First-principles data

bismuth ruthenium oxide Bi₂RuO₆ (P-1), (121) surface | DFT-r2SCAN | surface energy: 0.72 J/m²
Sr5GeP2 (C2/c) | DFT-r2SCAN | calculated least direct gap: 0.28 eV
NbNF₂ (Pna2₁) | r²SCAN+rVV10 | magnetic moment: 0.00 μB per atom
MgZr2SnO6 (P21/c) | r²SCAN+rVV10 | formation energy: -3.11 eV per atom
Ti3Mn6Al2Si2 (R-3m) | DFT-PBEsol (remark: the magnetic order is undecided) | largest atomic moment: 1.14 μB | magnetisation: 0.30 T | size of the spin polarisation at Fermi level: 95 % | lead of parallel spins over the best other order: 2 meV per magnetic atom
U3N5 (P21/c) | DFT-r2SCAN | volume: 14.4 Å³ per atom
niobium technetium oxide NbTcO₄ (I4₁md) | DFT-r2SCAN | largest altermagnetic splitting: 0.44 eV | mean altermagnetic splitting: 0.106 eV | lead of the best altermagnetic order over the best other: 46.3 meV per magnetic atom
Rh-Be-Al compound Rh₅BeAl₄ (P4/mmm) | DFT-r2SCAN | shear modulus: 119 GPa | Young's modulus: 303 GPa
osmium silicide Os₂Si (Pnma) | DFT-r2SCAN | shear modulus: 183 GPa | Young's modulus: 464 GPa
niobium iron iridium antimonide Nb₈Fe₇IrSb₈ (F-43m) | DFT-r2SCAN | shear modulus: 84 GPa | Young's modulus: 219 GPa
Y2Fe3CoSi4 (P4/nmm), double counting: fixed, bands: r2scan, kelvin: 600 | r²SCAN+DMFT at 600 K with a fixed double counting, paramagnetic | paramagnet's gap by DMFT: 0.0 eV | paramagnet's largest lasting local moment along one axis by DMFT: 1.09 μB | largest instantaneous local moment along one axis by DMFT: 2.00 μB
HfCu2 (P63/mmc), no spin | DFT-r2SCAN | density: 11.65 g/cm³ | cohesive energy: 4.82 eV/atom | states at Fermi level: 0.975 per eV per atom
cobalt titanium tungsten nitride CoTi₂WN₅ (Cmc2₁) | DFT-r2SCAN | magnetic moment: 0.00 μB per atom
AlPO4 (I41/amd) | DFT-r2SCAN | volume: 8.8 Å³ per atom; vs experimental value: AlPO4 (P3221): volume = 12.88 Å³/atom (298 K, diffraction)
tetragonal Mn2RhSn (I-4m2) | DFT-r2SCAN | formation energy: -0.35 eV per atom
lanthanum nickel indium oxide La₂NiInO₆ (P2₁/c) | r²SCAN+U | volume: 12.8 Å³ per atom